DFT results

SnCdO2 in P4mm, no. 99 was studied in HSE06@PBE, where its calculated minimum vertical band gap equals 1.475 eV.
Within DFT-r2SCAN, Ba2LaSbO6 in R-3, no. 148 (applied [1-100]–[11-20] shear of +0.75%) is found to have a calculated minimum vertical band gap of 4.826 eV.
In experiments on Li3PO4 (Pnma), the optical gap is 8.16 eV (single crystal, 293 K, optical absorption edge at K = 100 cm-1). Li3PO4 in I4/mmm, no. 139 was studied in DFT-HSE06, where its calculated minimum vertical band gap equals 5.116 eV.
Cd3SeTe2 in I-4m2, no. 119 (+1.6% (001) biaxial strain) was studied in PBE0@PBE (remark: doubtful: the k-mesh, or the interpolation on it, may be too coarse), where its calculated minimum vertical band gap equals 1.891 eV.